When AgGa<sub>2</sub>S<sub>3</sub>Cl [Cm] is calculated with DFT (PBEsol), the formation energy is -0.67 eV per atom.
We ran LAK on La<sub>2</sub>PtBi<sub>2</sub> [P6<sub>3</sub>/mmc] (remark: doubtful: it includes the strain energy of another functional's geometry) and found that its formation energy is -1.04 eV per atom.
When SnSi<sub>5</sub>CGe<sub>5</sub> [P3m1] is calculated with DFT (PBEsol), the formation energy is 0.25 eV per atom.
When BaLaNO [R3m] is calculated with DFT (r2SCAN), the formation energy is -2.16 eV per atom.
We ran TM on Sc<sub>2</sub>Pt<sub>3</sub>Pd<sub>3</sub> [Pmmm] and found that its formation energy is -0.90 eV per atom.
We ran rev-vdW-DF2 on SnGeSe<sub>3</sub> [P-31m] and found that its formation energy is -0.30 eV per atom.
When Mg<sub>2</sub>Cu<sub>3</sub>Ge [P6<sub>3</sub>/mmc] is calculated with OFR2, the formation energy is -0.21 eV per atom.
We ran revTPSS on Y<sub>4</sub>O<sub>3</sub> [I4/mmm] (remark: doubtful: it includes the strain energy of another functional's geometry) and found that its formation energy is -2.50 eV per atom.
When Cs<sub>2</sub>AuBi [Cmcm] is calculated with hybrid DFT (HSE06), the formation energy is -0.49 eV per atom.
We ran PET-OMat-S (machine-learned potential) on Au2Pb3 [P63/mmc] and found that its formation energy is -0.09 eV per atom.
When Sc<sub>3</sub>GaAl<sub>3</sub>P<sub>7</sub> [R3m] is calculated with PET-MAD-S 1.6 (machine-learned potential), the formation energy is -0.84 eV per atom.
We ran rev-vdW-DF2 on HfSnPtSe<sub>6</sub> [P3m1] and found that its formation energy is -0.68 eV per atom.
We ran DFT-LDA on Pt<sub>3</sub>PdS<sub>8</sub> [R-3m] (remark: doubtful: it includes the strain energy of another functional's geometry) and found that its formation energy is -0.61 eV per atom.
When CuPbS3 [P21/m] is calculated with MS0 (remark: doubtful: it includes the strain energy of another functional's geometry), the formation energy is -0.04 eV per atom.
When MgLi5 [P-62m] is calculated with DFT (PBEsol), the formation energy is -0.02 eV per atom.
When NbNi [Pmma] is calculated with DFT-LDA (remark: doubtful: it includes the strain energy of another functional's geometry), the formation energy is -0.17 eV per atom. Experimentally, NbNi (phase not stated) has a formation enthalpy of -45.2 kJ/mol.
When InRuGa [Cmcm] is calculated with optB88-vdW (remark: doubtful: it includes the strain energy of another functional's geometry), the formation energy is 0.01 eV per atom.
When beta-vanadium pentoxide is calculated with r²SCAN+D3(BJ), the formation energy is -2.47 eV per atom. Experiment gives V2O5 (Pmmn) a formation enthalpy of -1600 kJ/mol (298 K).
When ordered Ba<sub>0.5</sub>Sr<sub>0.5</sub>PtSi [P-6m2] is calculated with OFR2 (remark: doubtful: it includes the strain energy of another functional's geometry), the formation energy is -0.87 eV per atom.
When HfZrTiN<sub>3</sub> [P2<sub>1</sub>/m] is calculated with DFT (r2SCAN), the formation energy is -1.96 eV per atom.
When ordered CdS<sub>0.2</sub>Te<sub>0.8</sub> [R-3m] is calculated with MACE-MPA-0 (machine-learned potential), the formation energy is -0.33 eV per atom.
We ran r²SCAN+rVV10 on B20 rhodium germanide [P2<sub>1</sub>3] (remark: doubtful: it includes the strain energy of another functional's geometry) and found that its formation energy is -0.52 eV per atom. In experiments on RhGe (Pnma), the formation enthalpy is -110 kJ/mol (by direct synthesis calorimetry).
When MnNi<sub>2</sub>Ga [P4/mmm] is calculated with DFT (PBEsol) (remark: not the ground state), the formation energy is -0.24 eV per atom. In the lab, MnNi2Ga (Fm-3m) shows a formation enthalpy of -119.2 kJ/mol, or -0.3089 eV/atom (298 K, direct reaction calorimetry).
We ran rVV10 on Ti<sub>4</sub>Te<sub>3</sub>SeH<sub>4</sub>I<sub>4</sub> [R3m] and found that its formation energy is -0.69 eV per atom.